First-principles data

Task: estimate the r2SCAN+SOC result for tetragonal indium gallium arsenide InGa6As7 [I-4m2].
Answer: computed band gap 0.62 eV

Task: estimate the PBEsol+U result for cubic zinc hafnium oxide Zn6HfO8 [Fm-3m].
Answer: computed band gap 1.51 eV

Task: estimate the HSE06 hybrid DFT result for In5GaN4As2 [P1].
Answer: computed band gap 0.00 eV

Task: estimate the HSE06 hybrid DFT result for tetragonal TaBaNO2 [P4mm].
Answer: computed band gap 2.61 eV
In the lab, TaBaNO2 (perovskite, Pm-3m) shows an optical gap of 1.9 eV (powder, 298 K, diffuse reflectance onset).

Q: What does HSE06 hybrid DFT give for cubic cobalt palladium silicide CoPdSi [F-43m] (lattice fixed to that of IrPdSi)?
A: The computed band gap is 0.00 eV.

Q: What does DFT (PBEsol) give for triclinic Ni3Pt3Co3W2Mn [P-1] (remark: doubtful: it relaxed to a cell whose proportions differ from the given one's by over 8%)?
A: The computed band gap is 0.00 eV.

Q: What does HISS give for monoclinic Sr-Ca-Pt-Ga compound SrCa3Pt4Ga2 [C2]?
A: The computed band gap is 0.00 eV.

Task: estimate the HSE06+D3(BJ) result for orthorhombic silver rhodium fluoride AgRhF4 [Cmmm].
Answer: computed band gap 2.98 eV

Task: estimate the DFT (PBEsol) result for trigonal rubidium lead chloride Rb2PbCl6 [P-3m1].
Answer: computed band gap 1.18 eV

Q: What does HSE06 hybrid DFT give for triclinic ZrRbKClI3Br2 [P1]?
A: The computed band gap is 3.11 eV.

Q: What does HSE06 hybrid DFT give for monoclinic TeO2 [C2] (3 GPa)?
A: The computed band gap is 4.21 eV.
Experiment gives TeO2 (amorphous) at ambient pressure an optical gap of 3.37 eV.

Q: What does DFT (PBEsol) give for rhombohedral potassium sodium lithium antimonide KNaLiSb [R3m] (lattice fixed to that of KNaLiAs)?
A: The computed band gap is 0.00 eV.

Q: What does HSE06 hybrid DFT give for rhombohedral beryllium manganese selenide BeMn3Se4 [R3m] (lattice fixed to that of BeZn3Se4)?
A: The computed band gap is 1.21 eV.

Task: estimate the DFT-LDA result for monoclinic HfTlS2Cl [P21/m].
Answer: computed band gap 1.28 eV

Task: estimate the B3PW91 result for cubic antiperovskite Ca3GeO [Pm-3m] (4 GPa).
Answer: computed band gap 0.00 eV
In experiments on Ca3GeO (Imma), the optical gap is 0.8 eV (from a Tauc plot for a direct gap, at room temperature, by diffuse reflectance, on a pressed powder).

Task: estimate the HSE06 hybrid DFT result for hexagonal lithium strontium silver arsenide LiSr2AgAs2 [P-6m2].
Answer: computed band gap 0.98 eV